DFT results

formula & space group & case & theory & remark & volume [Å³/atom] & expt. \\
\hline
CaInVF$_{6}$ & P312, #149 & -2.25% [0001] uniaxial strain & r2SCAN+rVV10 & - & 17.0 & - \\
alpha-SnS & - & - & r2SCAN+rVV10 & - & 24.6 & volume = 24.19 Å³/atom (diffraction) \\
In$_{2}$B$_{3}$As$_{2}$Sb$_{3}$ & Imm2, #44 & - & r2SCAN meta-GGA & - & 22.0 & - \\
Hf2GaBi3 & P-4m2 & - & r2SCAN+SOC & - & 24.1 & - \\
La3Y2LuSb3P3 & Cm & - & r2SCAN+rVV10 & - & 28.1 & - \\
Ba$_{4}$BiAsO$_{8}$ & Cmmm, #65 & -0.75% [100] uniaxial strain & r2SCAN-L & - & 16.7 & - \\
hcp Mn & P63/mmc & - & HSE06 hybrid DFT & - & 10.1 & Mn (I-43m): volume = 12.20 Å³/atom (diffraction) \\
Hf$_{2}$Sn & Cmmm, #65 & - & PET-OMat-S (machine-learned potential) & - & 21.8 & - \\
LaZnCd & P6$_{3}$/mmc, #194 & - & DFT-LDA & - & 23.2 & - \\
Ca$_{3}$S$_{2}$Te & P-3m1, #164 & - & PBEsol+D3(BJ) & - & 24.1 & - \\
Ti$_{2}$CrH$_{2}$ & I4/mmm, #139 & - & r2SCAN meta-GGA & - & 9.8 & - \\
ZnInGa$_{3}$ & Cm, #8 & - & PET-OMAD-S (machine-learned potential) & - & 19.2 & - \\
Sr$_{2}$TlIO$_{6}$ & R3, #146 & - & r2SCAN meta-GGA & - & 17.1 & - \\
Mg8SeSTe6 & Pm & -1% uniaxial strain along [010] & DFT (PBEsol) & - & 30.7 & - \\
GaAl2P2As & I-4m2 & +3% biaxial strain in the (001) plane & r2SCAN meta-GGA & - & 21.8 & - \\
ordered Cd$_{0.8}$Hg$_{0.2}$O & I4/m, #87 & - & DFT-LDA & - & 12.8 & - \\
Li2GaAlSe2S2 & C2 & - & r2SCAN meta-GGA & - & 21.2 & - \\
SrAl$_{2}$C$_{2}$ & P-3m1, #164 & biaxially strained by +1% in the (0001) plane & LAK & - & 14.5 & - \\
Cd$_{2}$ZrN$_{2}$ & P-3m1, #164 & - & DFT-LDA & - & 14.1 & - \\
Bi$_{4}$O$_{4}$TeS & Cmmm, #65 & - & LAK & - & 20.1 & - \\
CsICl$_{2}$ & P6$_{3}$/mmc, #194 & - & DFT (PBEsol) & - & 51.5 & CsICl2 (R-3m): volume = 35.27 Å³/atom (diffraction) \\
AlTe & R-3m, #166 & - & DFT-LDA & - & 29.6 & - \\
ordered Mg$_{0.5}$Zn$_{0.5}$O & P4/mmm, #123 & +1.5% [110] uniaxial strain & optB88-vdW & - & 9.9 & - \\
AgCuPbSiTe4 & I-4 & - & HSEsol & - & 30.6 & - \\
MgTiGa$_{2}$ & P4/mmm, #123 & +1.6% [001] uniaxial strain & PET-OMAD-S (machine-learned potential) & - & 16.0 & - \\
SnPtS$_{4}$ & P-3m1, #164 & +3% [1-100] uniaxial strain & rev-vdW-DF2 & - & 20.9 & - \\
Zn$_{2}$CdHgSe$_{4}$ & I-42m, #121 & - & rev-vdW-DF2 & - & 26.6 & - \\
Ca$_{2}$AuSb & Fm-3m, #225 & - & PET-OMAD-S (machine-learned potential) & - & 25.2 & - \\
Sn$_{2}$O$_{3}$ & R-3, #148 & biaxially strained by +2.4% in the (0001) plane & DFT-LDA & doubtful: it relaxed to a cell whose proportions differ from the given one's by over 8% & 16.2 & - \\
O3-NaCoO2 & R-3m & - & DFT-LDA & - & 9.0 & - \\
BiGaF6 & R-3 & +0.5% biaxial strain in the (11-20) plane & DFT-LDA & - & 13.4 & - \\
Ag2ZnGeSe4 & I-42m & - & HSE06 hybrid DFT & - & 25.2 & - \\